Calculated properties

We ran DFT-LDA on ScInS2 (R-3m) (remark: doubtful: the gap is so narrow that the bands may be crossed or inverted) and found that its calculated smallest direct gap is 0.956 eV.
When InN₃Sc₂ (P3̄m1, trigonal) (under uniaxial strain of +1% in the [0001] direction, other dimensions fixed) is calculated with GW (G0W0@r2SCAN), the calculated smallest direct gap is 3.256 eV.
When LaO₃Tl (P6₃/mmc, hexagonal) is calculated with GAM, the calculated smallest direct gap is 1.772 eV.
When AlLaTe₂ (Pm, monoclinic) (uniaxial [001] strain of -1.2%) is calculated with GW (G0W0@r2SCAN), the calculated smallest direct gap is 0.850 eV.
When NaNbRb₂Se₄ (I4̄2m, tetragonal) is calculated with HISS, the calculated smallest direct gap is 2.845 eV and the hole mass (harmonic mean over directions) is 1.014 m_e.
We ran DD-r2SCANH on As₂Ga₇P₅ (R3m, rhombohedral) and found that its calculated smallest direct gap is 2.027 eV.
When Mg2Zn4TeSSe4 (C2/m) is calculated with HISS (remark: doubtful), the calculated smallest direct gap is 0.548 eV.
When Cs2K2Mg4SbAs3 (I4mm) is calculated with r2SCANh, the calculated smallest direct gap is 1.922 eV.
We ran GGA-PBEsol on As₂Mg₃NaPZn (Pmm2, orthorhombic) and found that its calculated smallest direct gap is 0.907 eV.
When Cs2KAt3 (P-3m1) is calculated with HSE, the calculated smallest direct gap is 3.949 eV.
We ran mBJ on wurtzite InN (ε_biax = -3% in the (101̄0) plane) and found that its calculated smallest direct gap is 0.841 eV. When unstrained InN (P63mc) is measured, the band gap is 0.7 eV (approximate).
We ran evGW0@r2SCAN on ordered Ga₀.₂₅Al₀.₇₅N (P4̄3m, cubic) (ε_biax = +0.75% in the (001) plane) and found that its calculated smallest direct gap is 4.988 eV. In the lab, Ga0.25Al0.75N (alloy, wurtzite, P63mc) shows a band gap of 5.25 eV (film, 300 K, deep-UV photoluminescence).
When In₂O₆SnZn (R3, rhombohedral) is calculated with r2SCAN+rVV10, the calculated smallest direct gap is 1.944 eV.
We ran DD-r2SCANH on ordered Sn₀.₅Ge₀.₅Se₀.₅Te₀.₅ (R3m, rhombohedral) (at 1.5 GPa) and found that its calculated smallest direct gap is 0.512 eV.
When AsFeTe (P2₁/c, monoclinic) (uniaxial [010] strain of -1%) is calculated with HISS, the calculated smallest direct gap is 1.807 eV, the energy relative to the unstrained cell is 1.394 meV/atom and the uniaxial stress, positive in tension is -2.554 GPa.
We ran GW (G0W0@HSE06) on rock salt CdS (Fm3̄m, cubic) and found that its calculated smallest direct gap is 2.932 eV. In experiments on CdS (P63mc), the band gap is 2.4 eV (bulk).
When InGa4P5 (R3m) (+2% uniaxial strain along [0001]) is calculated with HSE, the calculated smallest direct gap is 1.871 eV.
We ran HSE on GaLiSSe (I2₁2₁2₁, orthorhombic) (+1.5% biaxial strain in (001), no Poisson relaxation) and found that its calculated smallest direct gap is 3.552 eV, its energy relative to the unstrained cell is 2.631 meV/atom and its mean in-plane stress, positive in tension is 1.257 GPa.
We ran HSE on C₂KPdRb (P3m1, trigonal) and found that its calculated smallest direct gap is 2.397 eV.
When GeSb₂Te₄ (R3m, rhombohedral) is calculated with optB88-vdW, the calculated smallest direct gap is 0.294 eV.
We ran HSE on KMgCuS2 (P2/c) (at 1.5 GPa) and found that its calculated smallest direct gap is 3.613 eV.
When AlSiTe (R-3m) (+3% shear strain between [1-100] and [0001]) is calculated with HLE17, the calculated smallest direct gap is 1.722 eV.
We ran GGA-PBEsol on Cd₂F₆Mg (P3̄1m, trigonal) (at the lattice parameters of MgZn₂F₆) and found that its calculated smallest direct gap is 4.548 eV.
When NaSe₂Y (P3̄m1, trigonal) is calculated with HSE, the calculated smallest direct gap is 3.561 eV.